With HSE06, we obtain for Co1 Fe3 K1 Mg1 O8 in No. 143 a highest magnetic moment on any atom of 3.69 Bohr magnetons, a spontaneous magnetization of 0.00 T and an E(lowest non-FM order) − E(FM) of -457 meV per magnetic atom.
Calculations on calcium ferrite (CaFe2O4) in No. 4 with r²SCAN+U yield a highest magnetic moment on any atom of 3.69 Bohr magnetons, a spontaneous magnetization of 0.00 T and an E(lowest non-FM order) − E(FM) of -266 meV per magnetic atom. Measurements on CaFe2O4 (Pnma) find an ordered moment of 4 μB (for Fe, 4.2 K).
With r²SCAN+rVV10, we obtain for troilite (iron(II) sulfide) in No. 190 a highest magnetic moment on any atom of 3.16 Bohr magnetons, a spontaneous magnetization of 0.00 T and an E(lowest non-FM order) − E(FM) of -297.3 meV per magnetic atom. In experiments on it, the ordered moment is 3.21 μB (for Fe).
With r²SCAN+U, we obtain for Cu1 Ga1 Mn1 O3 in No. 156 a highest magnetic moment on any atom of 3.83 Bohr magnetons, a spontaneous magnetization of 0.00 T and an E(lowest non-FM order) − E(FM) of -223 meV per magnetic atom.